DFT results

Ag2CdTl (space group Pmm2) (-2% uniaxial strain along [100]) was studied in GGA-PBE, where its volume per atom equals 21 A^3/atom.

Sc2LuAlO6 (space group R3) was studied in GGA-PBE, where its volume per atom equals 12 A^3/atom.

beta-quartz GeO2 (space group No. 180) was studied in GGA-PBE, where its volume per atom equals 17 A^3/atom. Experiment gives GeO2 (P42/mnm) a volume of 9.23 Å³/atom (diffraction).

ordered CuIn0.5Al0.5O2 (space group No. 12) (under biaxial strain of +1% in the (010) plane) was studied in PET-OMat-S (machine-learned potential), where its volume per atom equals 12 A^3/atom.

TaSiC2 (space group No. 186) was studied in PET-OMAD-S (machine-learned potential), where its volume per atom equals 12 A^3/atom.

Sr2CaSn3O9 (space group No. 123) (external pressure of 4.5 GPa) was studied in GGA-PBE, where its volume per atom equals 14 A^3/atom.

Within r²SCAN, RbAgO (space group No. 139) (under biaxial strain of -1.5% in the (100) plane) is found to have a volume per atom of 24 A^3/atom. As measured, unstrained RbAgO (I4/mmm) has a volume of 23.74 Å³/atom (diffraction).

ordered Mg0.6Zn0.4O (space group No. 12) (under biaxial strain of +1.6% in the (001) plane) was studied in PET-OMAD-S (machine-learned potential), where its volume per atom equals 10 A^3/atom.

Within vdW-DF-cx, cubic perovskite BaTiO3 (uniaxial strain ε = -0.5% along [110]) is found to have a volume per atom of 13 A^3/atom. Measurements on unstrained BaTiO3 (Pm-3m) find a volume of 12.86 Å³/atom (diffraction).

Within PBE+D3, alpha-quartz SiO2 (space group P3221) is found to have a volume per atom of 13 A^3/atom. In experiments on it, the volume is 12.55 Å³/atom (diffraction).

cubic perovskite CsCdCl3 (under biaxial strain of +2% in the (001) plane) was studied in PET-OMAD-S+D3(BJ) (machine-learned potential), where its volume per atom equals 28 A^3/atom. In the lab, unstrained CsCdCl3 (Pm-3m) shows a volume of 28.12 Å³/atom (diffraction).

Ca2FeSbO6 (space group No. 11) was studied in SevenNet-l3i5 (machine-learned potential) (remark: not the ground state), where its volume per atom equals 12 A^3/atom.

Within r2SCAN+D3(BJ)-ATM, baddeleyite TiO2 is found to have a volume per atom of 10 A^3/atom. When TiO2 (P21/c) is measured, the volume is 8.68 Å³/atom (diffraction).

NaMnO2 (space group No. 2) (uniaxial strain ε = +1% along [001]) was studied in GGA-PBE, where its volume per atom equals 11 A^3/atom. In the lab, unstrained NaMnO2 (C2/m) shows a volume of 10.70 Å³/atom (diffraction).

TiNb2N3 (space group No. 139) was studied in PET-OMat-S (machine-learned potential), where its volume per atom equals 11 A^3/atom.

Within MACE-MPA-0+D3(BJ) (machine-learned potential), ordered GaTe0.5Se0.5 (space group No. 156) is found to have a volume per atom of 27 A^3/atom.

MnCoC2O6 (space group R-3) (-1.5% biaxial strain in the (0001) plane) was studied in PET-OMat-S (machine-learned potential), where its volume per atom equals 10 A^3/atom.

Mn2PBr (space group No. 156) was studied in optB88-vdW, where its volume per atom equals 22 A^3/atom.

TaSbS5 (space group No. 107) was studied in GGA-PBEsol, where its volume per atom equals 33 A^3/atom.

Within rev-vdW-DF2, GeBi4Te7 (space group No. 164) (uniaxial strain ε = +2.4% along [11-20]) is found to have a volume per atom of 34 A^3/atom.

KMgH3 (space group No. 221) (under biaxial strain of +0.75% in the (001) plane) was studied in PBE+D3, where its volume per atom equals 13 A^3/atom. Experimentally, unstrained KMgH3 (Pm-3m) has a volume of 13.04 Å³/atom (diffraction).

Within LDA, Mg5ZnO6 (space group No. 65) (under biaxial strain of -0.5% in the (001) plane) is found to have a volume per atom of 9 A^3/atom.

ordered GeS0.5Se0.5 (space group No. 31) (under biaxial strain of +2.4% in the (010) plane) was studied in rev-vdW-DF2, where its volume per atom equals 23 A^3/atom.

vacancy-ordered double perovskite Cs2SnI6 (uniaxial strain ε = -1% along [001]) was studied in GGA-PBEsol, where its volume per atom equals 43 A^3/atom. As measured, unstrained Cs2SnI6 (Fm-3m) has a volume of 43.67 Å³/atom (293 K, diffraction).